Computed values

Crystal & Symmetry & System & Functional & Remark & Result & experiment \\
\hline
B$_{2}$AsSb & #115 & +4.5% [100]/[001] shear strain & GLLB-SC & - & computed smallest valence-to-conduction band gap at the same k-point 1.126 eV & - \\
SrMgZn$_{2}$ & #160 & - & DFT-PBEsol & doubtful & Drude ħω_p (c-axis component) 3.730 eV & - \\
Cs$_{2}$SrCl$_{4}$ & #139 & same cell size and shape as Cs$_{2}$CaCl$_{4}$ & DFT-r2SCAN & without LO-TO splitting & highest phonon wavenumber at q = 0 (without LO–TO splitting) 336 1/cm & - \\
Li$_{2}$AlH$_{5}$ & #123 & - & DFT (LDA) & - & formation energy -0.25 eV per atom & - \\
gallium telluride (GaTe) & #160 & - & rev-vdW-DF2 & - & V/N 30.6 Å3/atom & GaTe (C2/m): volume = 29.94 Å³/atom (diffraction) \\
Ga$_{5}$P$_{2}$As$_{2}$Sb & #160 & 3 GPa & DFT-r2SCAN & - & V/N 22.0 Å3/atom & - \\
MgCd$_{2}$STe$_{2}$ & #8 & - & DFT-PBEsol & doubtful & m$_{h}$* (harmonic average over directions) 0.258 mₑ & - \\
SiGe & #187 & +1.2% [0001]/[11-20] shear strain & GLLB-SC & - & computed band-gap energy 0.76 eV & Si0.5Ge0.5 (alloy, amorphous): optical gap = 1.45 eV (film, hydrogenated a-Si,Ge:H, about 50 at.% Ge, glow discharge, Tauc plot) \\